First-principles data

Q: What does PBEsol give for KInOSe in Pmm2, No. 25 (ε_[100] = +1.2%, uniaxial)?
A: The atomic volume is 25.7 Å^3/atom.

Task: estimate the r2SCAN result for Al<sub>2</sub>SbAs in P-4m2, No. 115.
Answer: atomic volume 26.1 Å^3/atom

Q: What does optB86b-vdW give for Al<sub>3</sub>B<sub>5</sub>C in Amm2, No. 38?
A: The calculated VBM–CBM gap is 0.00 eV.

Q: What does PBEsol give for GaAlAs<sub>2</sub> in P3m1, No. 156 ((0001) biaxial strain, ε = +1.5%)?
A: The atomic volume is 23.5 Å^3/atom.

Task: estimate the PBEsol result for R8 Si in R-3.
Answer: K<sub>0</sub> 86 GPa
Measurements on it find a bulk modulus of 108 GPa (Si-XII (r8), pressure derivative fixed at 5, compression).

Task: estimate the PBE0 result for rutile germanium(IV) oxide in P4<sub>2</sub>/mnm, No. 136 ((001) biaxial strain, ε = +2.4%).
Answer: calculated minimum vertical band gap 3.646 eV
As measured, unstrained GeO2 (rutile, P42/mnm) has a band gap of 4.68 eV (10 K, optical absorption).

Task: estimate the rigid-ion Morse (force field) result for SnSi<sub>2</sub>O<sub>6</sub> in C222, No. 21 (under an applied pressure of 2 GPa).
Answer: atomic volume 16.5 Å^3/atom

Q: What does PBEsol give for Rb<sub>2</sub>Sn<sub>2</sub>O<sub>5</sub> in P4/mmm, No. 123 (+2.4% [100] uniaxial strain, lateral dimensions fixed) (remark: doubtful)?
A: The D(E) averaged from about 0.2 eV below to about 0.2 eV above E<sub>F</sub> is 0.144 states/eV per atom.

Task: estimate the HSEsol result for BaSrSn<sub>2</sub>Se<sub>6</sub> in Imm2, No. 44.
Answer: calculated minimum vertical band gap 0.230 eV

Q: What does MACE-MPA-0 (machine-learned potential) give for Lu<sub>2</sub>IrCoC<sub>2</sub> in Pmmm, No. 47?
A: The lowest optical-branch frequency at the BZ center (negative for an imaginary mode) is 66.84 cm-1.

Q: What does PBEsol give for Na<sub>2</sub>AgAl<sub>3</sub>O<sub>6</sub> in C2/m, No. 12 (ordered, space group C2/m, 56% unlike pairs)?
A: The formation enthalpy is -2.33 eV/atom.

Task: estimate the PET-MAD-S 1.6+D3(BJ) (machine-learned potential) result for magnesium monosulfide (MgS) in P6<sub>3</sub>mc, No. 186.
Answer: atomic volume 22.4 Å^3/atom
In the lab, MgS (Fm-3m) shows a volume of 17.61 Å³/atom (diffraction).

Q: What does revTPSS give for iron diselenide (FeSe<sub>2</sub>) in P-3m1, No. 164 (remark: not the ground state; doubtful: it includes the strain energy of another functional's geometry)?
A: The formation enthalpy is -0.23 eV/atom.
In experiments on FeSe2 (Pnnm), the formation enthalpy is -108.7 kJ/mol (powder, 298.15 K, assessed thermochemical data).

Task: estimate the r2SCAN result for Ir1 O7 Sr3 Zr1 in I4mm.
Answer: net magnetization 0.08 μ_B/atom

Q: What does GFN1-xTB (tight binding) give for Mo4SSe7 in P3m1 (+0.5% biaxial strain in the (0001) plane) (remark: doubtful: it relaxed to a cell whose proportions differ from the given one's by over 8%)?
A: The m<sub>e</sub>* is 0.88 m_0.

Task: estimate the r2SCAN result for PbMgSSe in Pmm2, No. 25 (fixed PbCdSSe cell).
Answer: calculated VBM–CBM gap 1.07 eV

Task: estimate the HSE06@PBE result for GeBi3SbTe7 in P3m1 (remark: doubtful: the step to a band edge, which was taken from another method's bands, may not hold here).
Answer: calculated VBM–CBM gap 0.59 eV

Q: What does PBEsol give for SrSnS<sub>3</sub> in Pnma, No. 62 (ε_[100] = +1.5%, uniaxial)?
A: The m<sub>h</sub>* (harmonic average over directions) is 0.810 m_0, the E<sub>strain</sub> is 0.650 meV per atom and the σ<sub>uniaxial</sub> (tensile > 0) is 0.690 GPa.

Task: estimate the PET-OMAD-S (machine-learned potential) result for tetragonal barium metatitanate ((110) biaxial strain, ε = -2.4%).
Answer: E<sub>strain</sub> 13.15 meV per atom and mean biaxial stress (tension positive) -7.199 GPa

Q: What does HSE06@PBE give for LaIn<sub>2</sub>N<sub>3</sub> in P-3m1, No. 164 (ordered, space group P3m1, 33% unlike pairs)?
A: The calculated VBM–CBM gap is 1.17 eV.

Task: estimate the LDA result for LiZr<sub>2</sub>NiIn in Cmmm, No. 65 ((001) biaxial strain, ε = +1%).
Answer: atomic volume 17.5 Å^3/atom

Task: estimate the PBEsol result for β-gallium mononitride (remark: without LO-TO splitting).
Answer: highest-frequency Γ mode without LO–TO splitting 537 cm-1
In experiments on it, the highest zone-centre phonon is 552 cm⁻¹.

Task: estimate the PBEsol result for rock-salt germanium(II) sulfide in Fm-3m, No. 225.
Answer: atomic volume 19.0 Å^3/atom
When GeS (Pnma) is measured, the volume is 20.48 Å³/atom (diffraction).

Q: What does LDA give for InAl<sub>2</sub>PAs<sub>2</sub> in Imm2, No. 44?
A: The atomic volume is 23.0 Å^3/atom.

Task: estimate the PBEsol result for MnFeNi2P2 in Pmn21.
Answer: D(E) averaged from about 0.4 eV below to about 0.4 eV above E<sub>F</sub> 0.682 states/eV per atom, degree of spin polarisation around E<sub>F</sub> -48.19 % and max. atomic spin moment m<sub>s</sub> 1.798 μ_B

Q: What does LDA give for Ta<sub>5</sub>V<sub>3</sub>N<sub>8</sub> in Fmm2, No. 42 (sheared by +3.38% between the [001] and [100] axes)?
A: The D(E) averaged from about 0.4 eV below to about 0.4 eV above E<sub>F</sub> is 0.139 states/eV per atom.

Task: estimate the PBEsol result for RuBiO3 in Pm-3m.
Answer: D(E) averaged from about 0.2 eV below to about 0.2 eV above E<sub>F</sub> 0.739 states/eV per atom, degree of spin polarisation around E<sub>F</sub> -36.91 % and max. atomic spin moment m<sub>s</sub> 0.639 μ_B

Task: estimate the MACE-MPA-0 (machine-learned potential) result for RuNiSi4 in R-3m.
Answer: Voigt–Reuss–Hill shear modulus 18.14 GPa, E<sub>VRH</sub> 52.37 GPa, elastic stiffness coefficient c<sub>11</sub> 172.1 GPa, elastic stiffness coefficient c<sub>12</sub> 139.0 GPa, elastic stiffness coefficient c<sub>13</sub> 135.8 GPa and elastic stiffness coefficient c<sub>33</sub> 234.9 GPa

Q: What does PBEsol give for elemental lithium (Li) in Fm-3m, No. 225?
A: The mass density is 0.573 g cm⁻³, the mean nearest-neighbour distance is 3.052 Å, the lattice parameter a is 4.316 Å and the shortest interatomic distance involving Li is 3.052 Å.
As measured, Li (Fm-3m) has a density of 0.5445 g/cm³ (ccp, 78 K) and a = 4.388 Å (γ, fcc, cold worked, below -201 C).

Task: estimate the PBEsol result for cubic zinc monosulfide.
Answer: Voigt–Reuss–Hill shear modulus 34.95 GPa, E<sub>VRH</sub> 91.37 GPa and relative energy vs. the R3m polymorph -1.96 meV per atom
When it is measured, the shear modulus is 31.2 GPa (β) and the Young's modulus is 87.6 GPa.

Task: estimate the PET-OMat-S (machine-learned potential) result for Ta<sub>2</sub>Nb<sub>3</sub>MoC<sub>6</sub> in P3m1, No. 156 ((11-20) biaxial strain, ε = -2%).
Answer: E<sub>strain</sub> 15.97 meV per atom and mean biaxial stress (tension positive) -11.68 GPa

Q: What does vdW-DF-C09 give for B<sub>2</sub>NSb in P-6m2, No. 187?
A: The atomic volume is 14.8 Å^3/atom.